First-principles data

* CsCl-type RhIn (Pm-3m): PBEsol DOS within ~0.2 eV of EF 0.625 states/eV per atom, average Fermi velocity 3.959 10⁵ m/s
* TaNbN2 (P4/mmm), lattice fixed to that of TaNbC2: r2SCAN+SOC DOS within ~0.2 eV of EF 0.480 states/eV per atom
* Ti2VCN2 (I4mm): PBEsol DOS within ~0.2 eV of EF 0.444 states/eV per atom, GH 209.7 GPa, isotropic Young's modulus in the Voigt–Reuss–Hill (VRH) scheme 510.2 GPa, C11 567.5 GPa, C12 217.8 GPa, C13 123.4 GPa
* ω-Ti, 8 GPa: r²SCAN DOS within ~0.2 eV of EF 0.800 states/eV per atom, average Fermi velocity 2.350 10⁵ m/s, isotropically averaged Drude plasma energy 3.264 eV, in-plane Drude plasma frequency 3.227 eV, c-axis unscreened plasma energy 3.336 eV, directionally averaged resistivity–mean free path product 14.55 10⁻¹⁶ Ω m²; vs experiment: Ti (P63/mmc) at ambient pressure: plasma energy 2.52 eV (Drude fit by eye to infrared optical constants)
* Mo (Im-3m), +0.75% shear strain between [110] and [001]: r²SCAN DOS within ~0.2 eV of EF 0.568 states/eV per atom, average Fermi velocity 8.327 10⁵ m/s, isotropically averaged Drude plasma energy 8.705 eV, directionally averaged resistivity–mean free path product 6.184 10⁻¹⁶ Ω m², E(ε) − E(0) 0.291 meV per atom, shear stress 0.837 GPa; vs experiment: Mo (Im-3m): product of resistivity and mean free path 7.7 10⁻¹⁶ Ω m² (film, 295 K, by Fuchs' model, Fuchs-Sondheimer fit of resistivity against thickness); unstrained Mo (Im-3m): plasma energy 7.5 eV
* LiAl (Fd-3m), lattice fixed to that of LiZn: r²SCAN DOS within ~0.2 eV of EF 0.129 states/eV per atom, GH 53.59 GPa, isotropic Young's modulus in the Voigt–Reuss–Hill (VRH) scheme 130.9 GPa, C11 115.5 GPa, C12 59.65 GPa, C44 82.78 GPa
* β′-AgCd: r²SCAN DOS within ~0.2 eV of EF 0.245 states/eV per atom, average Fermi velocity 15.12 10⁵ m/s, isotropically averaged Drude plasma energy 9.326 eV, directionally averaged resistivity–mean free path product 9.023 10⁻¹⁶ Ω m²
* Hf2Pd (I4/mmm), -0.5% biaxial strain in the (001) plane: PBE DOS within ~0.2 eV of EF 0.642 states/eV per atom, average Fermi velocity 4.555 10⁵ m/s, E(ε) − E(0) 0.674 meV per atom, average in-plane stress (tensile positive) -0.812 GPa
* PdAgSnSb (P3m1): r²SCAN DOS within ~0.2 eV of EF 0.380 states/eV per atom, average Fermi velocity 8.605 10⁵ m/s, GH 23.03 GPa, isotropic Young's modulus in the Voigt–Reuss–Hill (VRH) scheme 62.92 GPa, C11 107.9 GPa, C12 76.80 GPa
* perovskite-type YRh3B, lattice fixed to that of LaRh3B: LDA DOS within ~0.2 eV of EF 0.726 states/eV per atom
* NaMoO2 (R-3m), lattice fixed to that of NaCoO2: PBEsol DOS within ~0.2 eV of EF 0.317 states/eV per atom, average Fermi velocity 6.382 10⁵ m/s
* AgSn (P-3m1): BLYP DOS within ~0.2 eV of EF 0.429 states/eV per atom
* CaAl2Si2 (P-3m1): PBEsol DOS within ~0.2 eV of EF 0.145 states/eV per atom, isotropically averaged Drude plasma energy 2.366 eV, c-axis unscreened plasma energy 1.842 eV, directionally averaged resistivity–mean free path product 50.18 10⁻¹⁶ Ω m², ab-plane ρ × λ 44.39 10⁻¹⁶ Ω m², ρ × λ parallel to the c axis 67.89 10⁻¹⁶ Ω m²
* NiTi2 (P-3m1): RPBE DOS within ~0.2 eV of EF 1.175 states/eV per atom, average Fermi velocity 2.889 10⁵ m/s
* CrB-type NiB, (001) biaxial strain, ε = +1%: r²SCAN DOS within ~0.2 eV of EF 0.275 states/eV per atom, average Fermi velocity 4.751 10⁵ m/s, isotropically averaged Drude plasma energy 5.037 eV, directionally averaged resistivity–mean free path product 10.94 10⁻¹⁶ Ω m², E(ε) − E(0) 2.260 meV per atom, average in-plane stress (tensile positive) 4.536 GPa
* RuMo (R-3m), lattice fixed to that of RuNi: PBE DOS within ~0.2 eV of EF 0.854 states/eV per atom, average Fermi velocity 6.920 10⁵ m/s, isotropically averaged Drude plasma energy 10.74 eV, in-plane Drude plasma frequency 11.39 eV, c-axis unscreened plasma energy 9.315 eV, directionally averaged resistivity–mean free path product 3.724 10⁻¹⁶ Ω m²
* TiVCN (P3m1): AM05 DOS within ~0.2 eV of EF 0.909 states/eV per atom, average Fermi velocity 2.065 10⁵ m/s, spin polarization P close to the Fermi level 6.33 %, maximum local spin moment 0.138 μ_B
* HfZrMo2N4 (P4/mmm), lattice fixed to that of HfZrTi2N4: LDA DOS within ~0.2 eV of EF 0.632 states/eV per atom
* TaSi2C3 (I-4m2), on the lattice of TiSi2C3: PBEsol DOS within ~0.2 eV of EF 0.357 states/eV per atom
* InAlNSb (R3m), lattice fixed to that of InGaNSb: PBE+D3(BJ) DOS within ~0.2 eV of EF 0.231 states/eV per atom
* δ-TiH2 (Fm-3m): r²SCAN DOS within ~0.2 eV of EF 0.552 states/eV per atom, average Fermi velocity 1.976 10⁵ m/s
* SrMgSi (P-6m2), lattice fixed to that of SrAlSi: PBE DOS within ~0.2 eV of EF 0.392 states/eV per atom, average Fermi velocity 3.128 10⁵ m/s
* NiAs-type LaI: WC DOS within ~0.2 eV of EF 0.558 states/eV per atom, average Fermi velocity 3.892 10⁵ m/s
* NiAs-type PdTe, (0001) biaxial strain, ε = +0.75%: r²SCAN DOS within ~0.2 eV of EF 0.505 states/eV per atom, average Fermi velocity 5.798 10⁵ m/s, isotropically averaged Drude plasma energy 5.669 eV, in-plane Drude plasma frequency 5.153 eV, c-axis unscreened plasma energy 6.580 eV, directionally averaged resistivity–mean free path product 10.19 10⁻¹⁶ Ω m²